Computed values

MnB4 in Im-3m, no. 229
functional: r²SCAN
mean atomic volume: 8.8 Å³ per atom
expt.: MnB4 (C2/m): volume = 7.33 Å³/atom (diffraction)

Ti3C2N in Immm, no. 71
functional: r²SCAN
net spin moment: 0.00 μB per atom

HfV2Ga4 in I4/mmm, (112) surface
functional: r²SCAN
surface energy: 1.76 J m⁻²

IrCo (0001) surface in P-6m2, no. 187
functional: r²SCAN
surface energy: 2.22 J m⁻²

Hf3Ni4As4 in Immm
functional: r²SCAN
bulk elastic modulus: 164 GPa

CaLiP in Pnma, no. 62
functional: diffusion Monte Carlo on cohesion (with LDA's fixed nodes, against r²SCAN)
change in cohesive energy on going from DFT to diffusion QMC: -0.10 eV per atom

Ni7O8 in Fm-3m
functional: r²SCAN+U
theoretical density: 6.27 g/cm3
E_hull (compound itself excluded from the hull): -15 meV per atom

Ti6ON in P-31c
functional: r²SCAN
net spin moment: 0.00 μB per atom